ordered Cd$_{0.8}$Zn$_{0.2}$Se [I$\bar{4}$m2, #119] by r²SCAN => formation energy -0.8 eV/atom
palmierite-type Nb$_{2}$Ba$_{3}$O$_{8}$ by GGA-PBEsol => formation energy -3.0 eV/atom
NbTiBa$_{2}$O$_{6}$ [Fm$\bar{3}$m, #225] by GGA-PBEsol => formation energy -3.1 eV/atom
ferroelectric TaLiO$_{3}$ by BLYP (remark: doubtful: it includes the strain energy of another functional's geometry) => formation energy -2.8 eV/atom [lab value: formation enthalpy = -1416 kJ/mol (rhombohedral, powder, 298 K, oxide melt solution calorimetry with thermochemical cycle)]
MoSTe, sheet by GGA-PBE (remark: doubtful: it includes the strain energy of another functional's geometry) => formation energy -0.5 eV/atom
WGeSi [Ibam, #72] by LDA (remark: doubtful: it includes the strain energy of another functional's geometry) => formation energy -0.2 eV/atom
ordered W$_{0.5}$Mo$_{0.5}$Si$_{2}$ [C2/m, #12] by r²SCAN (remark: doubtful: it includes the strain energy of another functional's geometry) => formation energy -0.4 eV/atom
ordered W$_{0.25}$Mo$_{0.75}$Te$_{2}$ [Pm, #6] by r²SCAN (remark: doubtful: it includes the strain energy of another functional's geometry) => formation energy -0.2 eV/atom
Sn$_{2}$Ni$_{2}$Pd$_{4}$Ge [Pm, #6] by GGA-PBEsol => formation energy -0.4 eV/atom
Nb4TeS3Se4, sheet by SevenNet-l3i5 (machine-learned potential) => formation energy -0.8 eV/atom
HfSSe [C2/m, #12], atomically thin sheet, layer number N = 1 by GGA-PBEsol (remark: doubtful: it includes the strain energy of another functional's geometry) => formation energy -1.4 eV/atom
NbTaPdSe$_{6}$ [Cm, #8] by r²SCAN (remark: doubtful: it includes the strain energy of another functional's geometry) => formation energy -0.8 eV/atom
rhombohedral Bi2Se3 [R-3m], sheet, 1 layer by rSCAN (remark: doubtful: it includes the strain energy of another functional's geometry) => formation energy -0.4 eV/atom
TaNO [C2/m, #12] by LDA (remark: doubtful: it includes the strain energy of another functional's geometry) => formation energy -2.4 eV/atom
PtSnS$_{4}$ [C2/m, #12], atomically thin sheet, layer number N = 1 by rev-vdW-DF2 => formation energy -0.4 eV/atom
MoGeSi [Pmn2$_{1}$, #31] by GGA-PBE => formation energy -0.3 eV/atom
W4S3O5 [Cm], sheet, 1 layer by PBE+D3(BJ) => formation energy -1.4 eV/atom
ordered CdS$_{0.8}$Se$_{0.2}$ [R3m, #160] by PET-OMAD-S (machine-learned potential) => formation energy -0.6 eV/atom
ordered SnS$_{1.5}$Se$_{0.5}$ [R$\bar{3}$m, #166] by GGA-PBE => formation energy -0.4 eV/atom
Zr3Cu2Pd2Si2 [Amm2] by GGA-PBEsol => formation energy -0.8 eV/atom
In$_{6}$Se$_{5}$S [Cm, #8], atomically thin sheet, layer number N = 1 by SevenNet-0+D3(BJ) (machine-learned potential) => formation energy -0.5 eV/atom
ordered In$_{0.5}$Ga$_{0.5}$N [Pm, #6] by GGA-PBEsol (remark: doubtful: it includes the strain energy of another functional's geometry) => formation energy -0.2 eV/atom
B$_{3}$N$_{2}$P [Imm2, #44] by GGA-PBE (remark: doubtful: it includes the strain energy of another functional's geometry) => formation energy -0.5 eV/atom
ordered Al$_{1.5}$Ga$_{0.5}$O$_{3}$ [Cm, #8] by GGA-PBE => formation energy -2.7 eV/atom
WSSe [P$\bar{3}$m1, #164] by GGA-PBE (remark: doubtful: it includes the strain energy of another functional's geometry) => formation energy -0.7 eV/atom
MoTiC$_{2}$ [R$\bar{3}$m, #166] by LDA (remark: doubtful: it includes the strain energy of another functional's geometry) => formation energy -0.5 eV/atom
BP [P6$_{3}$/mmc, #194] by PET-OMat-S (machine-learned potential) (remark: doubtful: it includes the strain energy of another functional's geometry) => formation energy 0.0 eV/atom [lab value: BP (cubic, F-43m): formation enthalpy = -27.6 kcal/mol (298 K)]
SnLa$_{3}$ [Pm$\bar{3}$m, #221] by PET-OMat-S (machine-learned potential) => formation energy -0.5 eV/atom
BiInSbAsSeTe$_{5}$ [Pm, #6] by SevenNet-l3i5 (machine-learned potential) (remark: doubtful: it includes the strain energy of another functional's geometry) => formation energy -0.2 eV/atom
AlBN$_{2}$ [P3m1, #156] by rVV10 (remark: doubtful: it includes the strain energy of another functional's geometry) => formation energy -1.0 eV/atom
NbAs [I4$_{1}$md, #109] by GGA-PBE => formation energy -0.7 eV/atom
alpha-quartz GeO2 [P3221] by SCAN (remark: doubtful: it includes the strain energy of another functional's geometry) => formation energy -1.7 eV/atom [lab value: formation enthalpy = -131.7 kcal/mol (quartz type)]